DFT results

Within SCAN, monoclinic lithium azide (LiN3) in C2/m, #12 is found to have a lattice constant a of 5.513 Å, a lattice constant b of 3.286 Å, a lattice constant c of 4.825 Å and a cell angle β of 104.59 degrees. When LiN3 (C2/m) is measured, a = 5.627, b = 3.319, c = 4.979 Å (on the paper's own axes). Within DFT (r2SCAN), cubic sodium bromate (NaBrO3) in P213, #198 is found to have a lattice constant a of 6.671 Å. Experiment gives it a = 6.706 Å. α-dicobalt silicide was studied in DFT-PBE, where its lattice constant a equals 4.882 Å, its lattice constant b equals 3.711 Å and its lattice constant c equals 7.041 Å. Measurements on Co2Si (Pnma) find a = 4.906, b = 3.729, c = 7.09 Å (powder, Guinier X-ray diffraction, on the paper's own axes). Within vdW-DF2, orthorhombic TlTaS3 in Pnma, #62 is found to have a lattice constant a of 9.669 Å, a lattice constant b of 3.624 Å and a lattice constant c of 14.995 Å. In experiments on it, a = 9.228, b = 3.503, c = 14.209 Å (diffraction, on the paper's own axes). Within MS2, zero-dimensional perovskite Cs4PbBr6 in R-3c is found to have a lattice constant a of 13.831 Å and a lattice constant c of 17.387 Å. Experimentally, Cs4PbBr6 (R-3c) has a = 13.73, c = 17.32 Å (diffraction). tetragonal Nb5Ge3 was studied in hybrid DFT (HSE06), where its lattice constant a equals 10.155 Å and its lattice constant c equals 5.111 Å. Experiment gives it a = 10.148, c = 5.152 Å (α, Mo5Si3 type). Within HSE06+D3, cubic thallium vanadium sulfide (Tl3VS4) in I-43m, #217 is found to have a lattice constant a of 7.417 Å. As measured, it has a = 7.504 Å (diffraction). Within DFT (LDA), C15 HfZn2 in Fd-3m is found to have a lattice constant a of 7.143 Å. When it is measured, a = 7.32 Å (diffraction). tetragonal Tl4CdI6 in P4/mnc, #128 was studied in LAK, where its lattice constant a equals 9.581 Å and its lattice constant c equals 9.968 Å. In the lab, it shows a = 9.232, c = 9.601 Å (293 K, diffraction). Within BEEF-vdW, wurtzite-stannite Cu2CdSiS4 is found to have a lattice constant a of 7.713 Å, a lattice constant b of 6.553 Å and a lattice constant c of 6.338 Å. Experiment gives Cu2CdSiS4 (Pmn21) a = 7.6, b = 6.48, c = 6.25 Å (diffraction, on the paper's own axes). Hf3Si2 in P4/mbm was studied in rev-vdW-DF2, where its lattice constant a equals 7.010 Å and its lattice constant c equals 3.633 Å. Measurements on Hf3Si2 (P4/mbm) find a = 6.988, c = 3.675 Å (X-ray diffraction). Within AM05, HoMnO3 in P63cm is found to have a lattice constant a of 6.042 Å and a lattice constant c of 11.378 Å. As measured, HoMnO3 (P63cm) has a = 6.14, c = 11.415 Å (polycrystal, X-ray diffraction). Nb2CAs MAX phase was studied in DFT-PBE, where its lattice constant a equals 3.333 Å and its lattice constant c equals 12.007 Å. Experimentally, it has a = 3.324 Å (powder, X-ray diffraction). antifluorite magnesium stannide in Fm-3m, #225 was studied in r2SCAN+rVV10, where its lattice constant a equals 6.741 Å. Measurements on it find a = 6.765 Å (300 K). orthorhombic YGa in Cmcm, #63 was studied in SCAN, where its lattice constant a equals 4.304 Å, its lattice constant b equals 10.857 Å and its lattice constant c equals 4.060 Å. Experiment gives it a = 4.302, b = 10.86, c = 4.073 Å (diffraction, on the paper's own axes). orthorhombic thorium monosilicide (ThSi) in Pnma, #62 was studied in PBE0, where its lattice constant a equals 7.907 Å, its lattice constant b equals 4.145 Å and its lattice constant c equals 5.908 Å. Experimentally, it has a = 7.88, b = 4.15, c = 5.89 Å (diffraction, on the paper's own axes). calomel (mercury(I) chloride) was studied in AM05, where its lattice constant a equals 4.679 Å and its lattice constant c equals 10.908 Å. Experimentally, it has a = 4.47, c = 10.91 Å (D3_1 type). Within hybrid DFT (HSE06), cubic barium zirconate is found to have a lattice constant a of 4.192 Å. As measured, it has a = 4.192 Å (cubic perovskite, powder, 300 K, X-ray diffraction). Within MS2, molybdite (molybdenum(VI) oxide) is found to have a lattice constant a of 15.109 Å, a lattice constant b of 3.675 Å and a lattice constant c of 3.908 Å. When MoO3 (Pnma) is measured, a = 13.853, b = 3.696, c = 3.961 Å (293 K, diffraction, on the paper's own axes). orthorhombic potassium sulphate (K2SO4) in Pnma, #62 was studied in B3LYP, where its lattice constant a equals 7.567 Å, its lattice constant b equals 5.895 Å and its lattice constant c equals 10.240 Å. Measurements on it find a = 7.456, b = 5.776, c = 10.08 Å (diffraction, on the paper's own axes). KOH in P21/c was studied in PBE+D3, where its lattice constant a equals 5.599 Å, its lattice constant b equals 3.945 Å, its lattice constant c equals 7.890 Å and its cell angle β equals 110.96 degrees. When it is measured, a = 5.947 Å (77 K, neutron powder diffraction, on the paper's own axes). Within BLYP, orthorhombic lithium thiogallate (LiGaS2) in Pna21, #33 is found to have a lattice constant a of 6.701 Å, a lattice constant b of 8.011 Å and a lattice constant c of 6.402 Å. In experiments on it, a = 6.513, b = 7.863, c = 6.218 Å (diffraction, on the paper's own axes). SrCd2Sb2 in P-3m1 was studied in BLYP, where its lattice constant a equals 4.893 Å and its lattice constant c equals 8.099 Å. Measurements on it find a = 4.709, c = 7.822 Å (diffraction). Within DFT (LDA), Ba in Im-3m is found to have a lattice constant a of 4.757 Å. In experiments on Ba (Im-3m), a = 5.023 Å (α, bcc, 298 K). Within revPBE+D3, rutile nickel(II) fluoride in P42/mnm, #136 (remark: D3 may have made this false) is found to have a lattice constant a of 4.713 Å and a lattice constant c of 3.108 Å. Measurements on NiF2 (P42/mnm) find a = 4.65, c = 3.083 Å (rutile). alpha-zirconium in P63/mmc, #194 was studied in r2SCAN0, where its lattice constant a equals 3.259 Å and its lattice constant c equals 5.150 Å. In the lab, it shows a = 3.231, c = 5.148 Å (α, hcp, 298 K). Within DFT-PBE, spinel Tm2CdS4 is found to have a lattice constant a of 11.183 Å. Experiment gives it a = 11.1 Å (spinel). Within HSEsol, β-Ti3Au is found to have a lattice constant a of 5.038 Å. Experiment gives Ti3Au (Pm-3n) a = 5.095 Å (A15). aluminum (Al) was studied in B3LYP, where its lattice constant a equals 4.061 Å. In experiments on Al (Fm-3m), a = 4.04 Å. orthorhombic La2ZrS5 in Pnma, #62 was studied in vdW-DF-cx, where its lattice constant a equals 11.312 Å, its lattice constant b equals 8.215 Å and its lattice constant c equals 7.323 Å. In experiments on it, a = 11.478, b = 8.201, c = 7.38 Å (100 K, diffraction, on the paper's own axes). Within HSEsol, rhombohedral rhodium(III) oxide (Rh2O3) in R-3c, #167 is found to have a lattice constant a of 5.063 Å and a lattice constant c of 13.716 Å. Experiment gives it a = 5.11, c = 13.83 Å (D5_1 type (corundum)). Within DFT-PBE, cubic Laves phase ScCo2 is found to have a lattice constant a of 6.894 Å. Measurements on ScCo2 (Fd-3m) find a = 6.921 Å (C15 Cu2Mg type).